Computed values

compound, symmetry, case, method, calculated band gap [eV], experiment
AlMo5Si4, P4/mmm, -, r2SCAN, 0.00, -
MnN3Sr3, P63/m, -, HSE06, 0.00, -
As3Ga3In2Sb2, R3m, -0.75% uniaxial deformation along [0001], r2SCAN, 0.00, -
Co3MoW2, Pmm2, -, r²SCAN+rVV10, 0.00, -
Al7AsP2Sb4, R3m, cell parameters taken from Ga7P2AsSb4, HSE06, 1.04, -
KAlTe2, Immm, -, HSE06, 2.07, -
Mg2Pb4Se5Te, P-3m1, under biaxial strain of -1.2% in the (11-20) plane, TPSS, 0.35, -
Cd2Mg3S6Zn, P-4m2, -, HSEsol, 3.16, -
Cd2MgO5Zn2, I-4m2, under biaxial strain of -1.6% in the (001) plane, HSE06, 1.90, -
O4PbSr2, I4/mmm, -, vdW-DF-C09, 1.10, "O4PbSr2 (orthorhombic Pbam): band gap 1.75 eV (powder, 300 K, UV-Vis diffuse reflectance)"
AuNaO4Sr2, P4/mmm, -, MS2, 1.96, -
IrRe3, Pm-3m, under biaxial strain of +1% in the (001) plane, LDA, 0.00, -
IrPt6Ag3, P3m1, -, HSE12, 0.00, -
In5Ru6Sn, Cmmm, -, r2SCAN, 0.00, -
NOZr4, Pmmm, -, LDA, 0.00, -
Al3O2SY9, P-3m1, +1.5% uniaxial deformation along [0001], HISS, 0.00, -